DFT results

Measurements on unstrained NbIr (P4/mmm) find a volume of 15.68 Å³/atom (diffraction). When NbIr [P4/mmm] (+0.8% biaxial strain in the (110) plane) is calculated with DFT (PBEsol), the volume is 15.6 Å³ per atom.